Calculated properties

According to MACE-MPA-0 (machine-learned potential), BaCo2F6 in P-31m, #162 (+0.8% uniaxial strain along [11-20]) (remark: without LO-TO splitting) has a top zone-centre optical mode of 407 cm⁻¹.

According to MACE-MPA-0 (machine-learned potential), Hf2ZrN in Cmmm (-1.2% uniaxial strain along [010]) (remark: without LO-TO splitting) has a top zone-centre optical mode of 404 cm⁻¹.

At the PBEsol level, HfZr3Cu2 in P4mm, #99 (remark: without LO-TO splitting) shows a top zone-centre optical mode of 211 cm⁻¹.

According to r2SCAN, dibarium nitride in P4/nmm, #129 (on the lattice of Ba2O) (remark: without LO-TO splitting) has a top zone-centre optical mode of 504 cm⁻¹.

According to r2SCAN, rhombohedral barium bismuth oxide in R-3, #148 (remark: doubtful: the cell's symmetry or starting geometry may have kept it from a lower structure; without LO-TO splitting) has a top zone-centre optical mode of 518 cm⁻¹. Measurements on BaBiO3 (breathing-distorted perovskite, C2/m) find a highest zone-centre phonon of 565 cm⁻¹ (Raman scattering).

At the HSE06 level, Heusler FeCo2Ga (+2.4% biaxial strain in the (001) plane) (remark: without LO-TO splitting) shows a top zone-centre optical mode of 253 cm⁻¹.

According to r2SCAN, CrB-type yttrium monosilicide in Cmcm, #63 (remark: without LO-TO splitting) has a top zone-centre optical mode of 337 cm⁻¹.

At the optPBE-vdW level, 1T-niobium(IV) selenide (+1.5% uniaxial strain along [1-100]) (remark: without LO-TO splitting) shows a top zone-centre optical mode of 292 cm⁻¹.

According to PBEsol, HfTi2SiC4 in P3m1, #156 (+0.8% biaxial strain in the (0001) plane) (remark: without LO-TO splitting) has a top zone-centre optical mode of 799 cm⁻¹.

According to HISS, V4MoAl in P4/mmm, #123 (at 2 GPa) (remark: without LO-TO splitting) has a top zone-centre optical mode of 360 cm⁻¹.

According to MACE-MPA-0 (machine-learned potential), Li2Mg2TlGaO6 in C2 (remark: without LO-TO splitting) has a top zone-centre optical mode of 562 cm⁻¹.

According to PBEsol, Al2BNP2 in Cm (remark: without LO-TO splitting) has a top zone-centre optical mode of 867 cm⁻¹.

At the LDA level, Ti2Ag in I4/mmm, #139 (-2% uniaxial strain along [100]) (remark: without LO-TO splitting) shows a top zone-centre optical mode of 292 cm⁻¹.

According to PBEsol, PtCoO2 in R-3m (remark: without LO-TO splitting) has a top zone-centre optical mode of 710 cm⁻¹. Experiment gives it a highest zone-centre phonon of 728 cm⁻¹ (delafossite, A1g, highest of Raman-active modes only, Raman scattering).

According to HSE06, tellurium in R-3, #148 (at 1 GPa) (remark: without LO-TO splitting) has a top zone-centre optical mode of 151 cm⁻¹. When Te (P3221) at ambient pressure is measured, the highest zone-centre phonon is 141 cm⁻¹ (Raman at room temperature).

According to PBEsol, Co2Zn2Si in P-3m1, #164 (remark: without LO-TO splitting) has a top zone-centre optical mode of 404 cm⁻¹.

At the HSE12s level, Sr4GeS5 in I4, #79 (at 1 GPa) (remark: without LO-TO splitting) shows a top zone-centre optical mode of 282 cm⁻¹.

According to PET-OMat-S (machine-learned potential), Ca4Ir2Pt2C3N in Fmmm, #69 (on the lattice of Sr4Ir2Pt2C3N) (remark: without LO-TO splitting) has a top zone-centre optical mode of 923 cm⁻¹.

At the PBEsol level, NaAlSe2 in R-3m (remark: without LO-TO splitting) shows a top zone-centre optical mode of 372 cm⁻¹.

At the PBEsol level, baria in P63/mmc, #194 (at 4 GPa) (remark: without LO-TO splitting) shows a top zone-centre optical mode of 294 cm⁻¹. In experiments on BaO (Fm-3m) at ambient pressure, the highest zone-centre phonon is 146 cm⁻¹ (infrared TO mode).

According to SevenNet-l3i5 (machine-learned potential), Sc3Ni2Zn in P4/mmm, #123 (remark: without LO-TO splitting) has a top zone-centre optical mode of 258 cm⁻¹.

According to PBEsol, InAl4As4Sb in R3m (on the lattice of InAl4P4Sb) (remark: without LO-TO splitting) has a top zone-centre optical mode of 410 cm⁻¹.

At the r2SCAN+D3(BJ) level, TiSi4C5 in P3m1, #156 (remark: without LO-TO splitting) shows a top zone-centre optical mode of 910 cm⁻¹.

According to HSE06, Ga2Al2As3Sb in Cmm2, #35 (+1% uniaxial strain along [010]) (remark: without LO-TO splitting) has a top zone-centre optical mode of 363 cm⁻¹.

According to PBEsol, Nb2CoSi2 in Immm, #71 (remark: without LO-TO splitting) has a top zone-centre optical mode of 490 cm⁻¹.

According to PBEsol, LaPdGe2Si in I4mm, #107 (remark: without LO-TO splitting) has a top zone-centre optical mode of 347 cm⁻¹.

According to PBEsol, zinc orthosilicate in I-42m, #121 (at 12 GPa) (remark: without LO-TO splitting) has a top zone-centre optical mode of 954 cm⁻¹.

At the r2SCAN level, SnSi2Ge2 in Cm, #8 (at 0.5 GPa) (remark: without LO-TO splitting) shows a top zone-centre optical mode of 404 cm⁻¹.

At the r2SCAN level, Be2HgZnSe4 in P3m1, #156 (remark: without LO-TO splitting) shows a top zone-centre optical mode of 545 cm⁻¹.

At the PBEsol level, Mg4Nb2O9 in P63/m, #176 (remark: without LO-TO splitting) shows a top zone-centre optical mode of 815 cm⁻¹.

At the r2SCAN level, GaAlNP in P3m1, #156 (on the lattice of GaAlNAs) (remark: without LO-TO splitting) shows a top zone-centre optical mode of 686 cm⁻¹.

According to PBEsol, Ba3HfZr2O9 in P-3m1, #164 (+1.12% shear strain between [0001] and [11-20]) (remark: without LO-TO splitting) has a top zone-centre optical mode of 787 cm⁻¹.